HSE06 run on Pd3Al (Pm-3m), in the unit cell of Pd3Sn finished: density of states within about 0.2 eV of the Fermi energy = 0.520 states/eV per atom, Fermi-surface average of vF = 5.232 10⁵ m/s
r²SCAN+D4 run on Au6Si2O7 (P2/c) (remark: doubtful: it includes the strain energy of another functional's geometry) finished: formation energy from the elements = -0.98 eV/atom
PBEsol run on VHg (P21/m) finished: formation energy from the elements = 0.24 eV/atom
r²SCAN run on Ba2Pt3AgSn4 (P-4m2) finished: formation energy from the elements = -0.76 eV/atom
optB86b-vdW run on Pt2TaS6 (C2/m) finished: density of states within about 0.2 eV of the Fermi energy = 0.563 states/eV per atom
PBEsol run on IrC6N6H3 (P-31m) finished: average volume per atom = 13.9 Å3/atom
HSE06 run on zircon-type ScVO4 (I41/amd) finished: theoretical min. direct gap = 4.244 eV, median energy of optical transitions = 8.588 eV; vs measured: optical gap 3.49 eV (77 K, lowest band of the luminescence excitation spectrum)
PBEsol run on CrCo2Ge (P4/mmm), (110)-plane biaxial strain: -1.6% finished: length of lattice vector a = 3.938 Å, lattice constant c = 2.923 Å, ρ_calc = 8.889 g/cm3, mean NN distance = 2.452 Å, min. Co–1NN distance = 2.452 Å, longest center-to-vertex distance in the Co coordination polyhedron = 2.923 Å